DFT results

With DFT (PBEsol), we obtain for EuAuAs [P63/mmc] a length of lattice vector a of 4.416 angstrom, a lattice parameter c of 7.972 angstrom, a D_calc of 10.46 g/cm3, an average nearest-neighbor distance of 2.778 angstrom and a mean interatomic distance between gold and its 3 nearest neighbouring atoms of 2.549 angstrom. Experimentally, it has a = 4.445, c = 8.285 Å.
With DFT (r2SCAN), we obtain for tetragonal AgCd5 [P4/mmm] a length of lattice vector a of 3.080 angstrom, a lattice parameter c of 13.16 angstrom, a D_calc of 8.909 g/cm3, an average nearest-neighbor distance of 3.026 angstrom and a mean interatomic distance between silver and its 12 nearest neighbouring atoms of 3.009 angstrom.
Calculations on rhombohedral As2Fe3Ti2 [R3m] with hybrid DFT (HSE06) yield a length of lattice vector a of 3.969 angstrom, a lattice parameter c of 19.35 angstrom, a D_calc of 7.795 g/cm3, an average nearest-neighbor distance of 2.395 angstrom and a mean interatomic distance between titanium and its 11 nearest neighbouring atoms of 2.598 angstrom.
Calculations on body-centered cubic gold with DFT (r2SCAN) yield a length of lattice vector a of 3.277 angstrom, a D_calc of 18.59 g/cm3, an average nearest-neighbor distance of 2.838 angstrom and a mean interatomic distance between gold and its 8 nearest neighbouring atoms of 2.838 angstrom. As measured, Au (fc cubic, Fm-3m) has a density of 19.3 g/cm³ (293 K).
Calculations on a two-dimensional (2D) nanosheet of STeW (two monolayers stacked with a 180° twist, sulfur above tungsten) with r2SCAN+D3(BJ) yield a length of lattice vector a of 3.346 angstrom, an average nearest-neighbor distance of 2.523 angstrom, an out-of-plane distance between the outermost atoms of 10.03 angstrom and a spacing d between monolayer centers in the bilayer of 6.659 angstrom.
Calculations on Sc2SiSe [Cmcm] with DFT (r2SCAN) yield a length of lattice vector a of 3.885 angstrom, a unit cell dimension b of 21.07 angstrom, a lattice parameter c of 3.761 angstrom, a D_calc of 4.249 g/cm3, an average nearest-neighbor distance of 2.667 angstrom and a mean interatomic distance between scandium and its 6 nearest neighbouring atoms of 2.771 angstrom.
With HSE06+D3, we obtain for SiSe2 [Ibam] a length of lattice vector a of 5.889 angstrom, a unit cell dimension b of 10.44 angstrom, a lattice parameter c of 5.852 angstrom, a D_calc of 3.435 g/cm3, an average nearest-neighbor distance of 2.275 angstrom and a mean interatomic distance between selenium and its 2 nearest neighbouring atoms of 2.275 angstrom. When it is measured, a = 5.76, b = 6.03, c = 9.76 Å (diffraction, on the paper's own axes) and the density is 3.65 g/cm³.
Calculations on NaInAs [C2/m] with hybrid DFT (HSE06) yield a length of lattice vector a of 10.41 angstrom, a unit cell dimension b of 4.230 angstrom, a lattice parameter c of 7.511 angstrom, a D_calc of 4.354 g/cm3, an average nearest-neighbor distance of 2.794 angstrom and a cell angle beta (conventional cell) of 101.0 degrees.
Calculations on MoSi2-type AlAu2 with DFT (r2SCAN) yield a length of lattice vector a of 3.344 angstrom, a lattice parameter c of 8.792 angstrom, a D_calc of 14.22 g/cm3, an average nearest-neighbor distance of 2.735 angstrom and a mean interatomic distance between gold and its 14 nearest neighbouring atoms of 2.973 angstrom.
With DFT (r2SCAN), we obtain for tetragonal AuTi2 [I4/mmm] a length of lattice vector a of 3.014 angstrom, a lattice parameter c of 11.22 angstrom, a D_calc of 9.541 g/cm3, an average nearest-neighbor distance of 2.825 angstrom and a mean interatomic distance between gold and its 12 nearest neighbouring atoms of 2.901 angstrom.
Calculations on a two-dimensional (2D) nanosheet of BiHfTe (parallel bilayer, Te-on-Te stacking) with r2SCAN+D3(BJ) yield a length of lattice vector a of 3.744 angstrom, an average nearest-neighbor distance of 2.905 angstrom, an out-of-plane distance between the outermost atoms of 11.31 angstrom and a spacing d between monolayer centers in the bilayer of 7.298 angstrom.
Calculations on rock salt lanthanum nitride with DFT (r2SCAN) yield a length of lattice vector a of 5.299 angstrom, a D_calc of 6.825 g/cm3, an average nearest-neighbor distance of 2.650 angstrom and a mean interatomic distance between lanthanum and its 6 nearest neighbouring atoms of 2.650 angstrom. In the lab, LaN (Fm-3m) shows a = 5.3 Å (NaCl type) and a density of 6.813 g/cm³ (X-ray).
With DFT (PBEsol), we obtain for Heusler Co2MnSn a length of lattice vector a of 5.901 angstrom, a D_calc of 9.425 g/cm3, an average nearest-neighbor distance of 2.555 angstrom and a mean interatomic distance between manganese and its 8 nearest neighbouring atoms of 2.555 angstrom. Measurements on it find a = 5.989 Å (L2_1 (Heusler)).
Calculations on A-cerium sesquioxide with DFT (PBEsol) yield a length of lattice vector a of 3.789 angstrom, a lattice parameter c of 5.933 angstrom, a D_calc of 7.389 g/cm3, an average nearest-neighbor distance of 2.357 angstrom and a mean interatomic distance between cerium and its 7 nearest neighbouring atoms of 2.443 angstrom. Measurements on it find a = 3.888, c = 6.069 Å (hexagonal La2O3 type) and a density of 6.9 g/cm³ (288 to 298 K).
Calculations on orthorhombic CoNbPtRu [Pmmm] with DFT (r2SCAN) yield a length of lattice vector a of 3.742 angstrom, a unit cell dimension b of 3.771 angstrom, a lattice parameter c of 3.956 angstrom, a D_calc of 13.33 g/cm3, an average nearest-neighbor distance of 2.656 angstrom and a mean interatomic distance between niobium and its 12 nearest neighbouring atoms of 2.704 angstrom.
With DFT (r2SCAN), we obtain for AlB2-type vanadium diboride [P6/mmm] a length of lattice vector a of 2.985 angstrom, a lattice parameter c of 3.013 angstrom, a D_calc of 5.181 g/cm3, an average nearest-neighbor distance of 1.912 angstrom and a mean interatomic distance between vanadium and its 12 nearest neighbouring atoms of 2.289 angstrom. Experimentally, it has a = 3, c = 3.05 Å (AlB2 type, approximate) and a density of 5.07 g/cm³ (hexagonal, theoretical density).
Calculations on rhombohedral CsErS2 [R-3m] with DFT (PBEsol) yield a length of lattice vector a of 4.043 angstrom, a lattice parameter c of 23.56 angstrom, a D_calc of 5.443 g/cm3, an average nearest-neighbor distance of 2.904 angstrom and a mean interatomic distance between erbium and its 6 nearest neighbouring atoms of 2.729 angstrom. When it is measured, a = 4.039, c = 24.017 Å.
Calculations on trigonal AlGa2Ni2 [P-3m1] with DFT (r2SCAN) yield a length of lattice vector a of 4.015 angstrom, a lattice parameter c of 4.837 angstrom, a D_calc of 6.981 g/cm3, an average nearest-neighbor distance of 2.414 angstrom and a mean interatomic distance between gallium and its 11 nearest neighbouring atoms of 2.657 angstrom.
With HSE06+D3, we obtain for a two-dimensional (2D) nanosheet of S2Sb2Te (parallel-stacked bilayer, S on top of Sb) a length of lattice vector a of 3.996 angstrom, an average nearest-neighbor distance of 2.754 angstrom, an out-of-plane distance between the outermost atoms of 16.79 angstrom and a spacing d between monolayer centers in the bilayer of 9.924 angstrom.
With DFT (PBEsol), we obtain for cubic FeHfZn4 [F-43m] a length of lattice vector a of 6.905 angstrom, a D_calc of 10.00 g/cm3, an average nearest-neighbor distance of 2.573 angstrom and a mean interatomic distance between zinc and its 6 nearest neighbouring atoms of 2.441 angstrom.
Calculations on antiperovskite Ba3OSn with DFT (r2SCAN) yield a length of lattice vector a of 5.465 angstrom, a D_calc of 5.563 g/cm3, an average nearest-neighbor distance of 2.959 angstrom and a mean interatomic distance between barium and its 2 nearest neighbouring atoms of 2.732 angstrom. Measurements on Ba3OSn (Pm-3m) find a = 5.444 Å (single crystal, 295 K, single-crystal XRD).
With r2SCAN+rVV10, we obtain for a sheet of MnSeTe a length of lattice vector a of 3.658 angstrom, an average nearest-neighbor distance of 2.555 angstrom and an out-of-plane distance between the outermost atoms of 2.980 angstrom.
With DFT (r2SCAN), we obtain for InSeS [C2/m] a length of lattice vector a of 13.85 angstrom, a unit cell dimension b of 3.868 angstrom, a lattice parameter c of 5.351 angstrom, a D_calc of 5.266 g/cm3, an average nearest-neighbor distance of 2.540 angstrom and a cell angle beta (conventional cell) of 96.34 degrees.
Calculations on tetragonal GeSe2 (germanium diselenide) [I-42d] with DFT (r2SCAN) yield a length of lattice vector a of 5.947 angstrom, a lattice parameter c of 9.543 angstrom, a D_calc of 4.537 g/cm3, an average nearest-neighbor distance of 2.372 angstrom and a mean interatomic distance between germanium and its 4 nearest neighbouring atoms of 2.372 angstrom. Measurements on GeSe2 (I-42d) find a = 5.731, c = 9.691 Å (powder X-ray diffraction). Measurements on GeSe2 (amorphous) find a density of 4.16 g/cm³ (293 K).